r2SCAN+rVV10 gives orthorhombic BN (space group Fmm2, no. 42) a softest optical mode frequency at q = 0 (negative if unstable) of 765.5 cm⁻¹.
PET-MAD-S 1.6 (machine-learned potential) gives hexagonal NbTa2N3 (space group P-6, no. 174) a softest optical mode frequency at q = 0 (negative if unstable) of 164.2 cm⁻¹.
PET-OMat-S (machine-learned potential) predicts that ScGeSbSe4 (space group Cmme) has a softest optical mode frequency at q = 0 (negative if unstable) of -136.9 cm⁻¹.
MACE-MPA-0 (machine-learned potential) gives trigonal ordered Sn0.25Si0.75O2 (space group P3m1, no. 156) a softest optical mode frequency at q = 0 (negative if unstable) of -207.2 cm⁻¹.
GFN1-xTB (tight binding) predicts that hcp Ti (+0.75% uniaxial deformation along [0001]) has a softest optical mode frequency at q = 0 (negative if unstable) of 149.9 cm⁻¹.
PET-OMAD-S (machine-learned potential) gives rhombohedral ordered Ta0.5Nb0.5As (space group R-3m, no. 166) a softest optical mode frequency at q = 0 (negative if unstable) of -156.4 cm⁻¹.
PET-MAD-S 1.6 (machine-learned potential) predicts that trigonal Al2Ga3ScN6 (space group P3m1, no. 156) has a softest optical mode frequency at q = 0 (negative if unstable) of 68.17 cm⁻¹.
DFT (PBEsol) gives LiI (space group P63mc) (-2.25% biaxial strain in the (0001) plane, other dimensions held) a softest optical mode frequency at q = 0 (negative if unstable) of 26.12 cm⁻¹, a one-third of the trace of the high-frequency dielectric tensor of 3.375, a directionally averaged long-wavelength refractive index of 1.837 and a birefringence (n_e − n_o) of 0.005. In experiments on unstrained LiI (Fm-3m), the electronic permittivity is 3.8 (tabulated) and the refractive index is 1.96 (298 K, Eu-activated).
MACE-MPA-0+D3(BJ) (machine-learned potential) gives Zn2SO4 (space group P2/c) a softest optical mode frequency at q = 0 (negative if unstable) of 17.07 cm⁻¹.
CHGNet 0.3.0 (machine-learned potential) gives hexagonal CdS a softest optical mode frequency at q = 0 (negative if unstable) of 31.01 cm⁻¹.
rev-vdW-DF2 predicts that θ-TaN (space group P-6m2, no. 187) has a softest optical mode frequency at q = 0 (negative if unstable) of 519.3 cm⁻¹.
DFT (PBEsol) predicts that tetragonal ordered SnS0.5Se0.5 (space group P4/mmm, no. 123) (in the unit cell of Cd2SSe) has a softest optical mode frequency at q = 0 (negative if unstable) of 47.17 cm⁻¹.
PET-OMat-S (machine-learned potential) gives rhombohedral CoRuSi4 (space group R-3m, no. 166) a softest optical mode frequency at q = 0 (negative if unstable) of 117.7 cm⁻¹.
DFT (PBE) predicts that CaF2 (space group Fm-3m) (remark: doubtful) has a softest optical mode frequency at q = 0 (negative if unstable) of 224.0 cm⁻¹.
DFT (PBEsol) predicts that tetragonal KCsHCl (space group P4mm, no. 99) (+1.2% uniaxial deformation along [001]) has a softest optical mode frequency at q = 0 (negative if unstable) of 41.11 cm⁻¹, a one-third of the trace of the high-frequency dielectric tensor of 2.625, a directionally averaged long-wavelength refractive index of 1.620 and a birefringence (n_e − n_o) of -0.045.
PET-MAD-S 1.6 (machine-learned potential) predicts that monoclinic ordered CsZnSbSe0.5S2.5 (space group Cm, no. 8) has a softest optical mode frequency at q = 0 (negative if unstable) of -66.48 cm⁻¹.
rigid-ion Morse (force field) predicts that ZrO2 (space group P42/nmc) (remark: doubtful: this method may have relaxed the cell to another structure than the given one) has a softest optical mode frequency at q = 0 (negative if unstable) of 436.2 cm⁻¹.
Stillinger-Weber (force field) predicts that tetragonal ordered Cd0.2Hg0.8S (space group I-4m2, no. 119) has a softest optical mode frequency at q = 0 (negative if unstable) of 45.21 cm⁻¹.
MACE-MPA-0 (machine-learned potential) gives trigonal BSc2N3 (space group P3m1, no. 156) a softest optical mode frequency at q = 0 (negative if unstable) of -276.2 cm⁻¹.
DFT (PBE) gives tetragonal BeLiP (space group P4/nmm, no. 129) (under biaxial strain of +1.5% in the (001) plane) a softest optical mode frequency at q = 0 (negative if unstable) of 187.5 cm⁻¹, a one-third of the trace of the high-frequency dielectric tensor of 8.277 and a directionally averaged long-wavelength refractive index of 2.877.
DFT (PBEsol) gives tetragonal ordered Sc0.25Ga0.25Al0.5N (space group P-42m, no. 111) (external pressure of 15 GPa) a softest optical mode frequency at q = 0 (negative if unstable) of 204.0 cm⁻¹ and a one-third of the trace of the high-frequency dielectric tensor of 5.592.
DFT (PBEsol) predicts that tetragonal ordered MgSe0.25Te0.75 (space group P-4m2, no. 115) (under biaxial strain of +0.75% in the (100) plane) has a softest optical mode frequency at q = 0 (negative if unstable) of 42.59 cm⁻¹.
DFT (PBE) gives hcp Li (space group P63/mmc) (remark: doubtful) a softest optical mode frequency at q = 0 (negative if unstable) of 96.65 cm⁻¹.
r2SCAN meta-GGA predicts that hexagonal ordered Ge0.75Sn0.25 (space group P-6m2, no. 187) has a softest optical mode frequency at q = 0 (negative if unstable) of 39.07 cm⁻¹.
DFT-LDA gives ZnHgTe2 (space group R3m) (+2% biaxial strain in the (0001) plane) a softest optical mode frequency at q = 0 (negative if unstable) of 29.20 cm⁻¹.
PET-MAD-S 1.6+D3(BJ) (machine-learned potential) predicts that monoclinic ordered Hf0.5Zr0.5I4 (space group P2, no. 3) has a softest optical mode frequency at q = 0 (negative if unstable) of 28.61 cm⁻¹.
DFT-LDA gives trigonal ZnPbSSe (space group P3m1, no. 156) (-1.5% uniaxial deformation along [0001]) a softest optical mode frequency at q = 0 (negative if unstable) of 15.01 cm⁻¹.
PET-OMAD-S (machine-learned potential) gives tetragonal Sc2LaS4I (space group P4/mmm, no. 123) a softest optical mode frequency at q = 0 (negative if unstable) of 18.60 cm⁻¹.
WC gives orthorhombic ordered Si0.5Ge0.5 (space group Pmma, no. 51) (+2.4% biaxial strain in (100), no Poisson relaxation) a softest optical mode frequency at q = 0 (negative if unstable) of 105.2 cm⁻¹.
PET-MAD-S 1.6 (machine-learned potential) gives orthorhombic ordered In0.75Ga0.25Te0.5Se0.5 (space group F222, no. 22) a softest optical mode frequency at q = 0 (negative if unstable) of -53.44 cm⁻¹.
DFT (PBE) gives LiAuO (space group Fddd) a softest optical mode frequency at q = 0 (negative if unstable) of -162.3 cm⁻¹.
PET-OMat-S (machine-learned potential) predicts that tetragonal Ga4Na (space group I4/mmm, no. 139) (+1% uniaxial deformation along [001]) has a softest optical mode frequency at q = 0 (negative if unstable) of 58.49 cm⁻¹.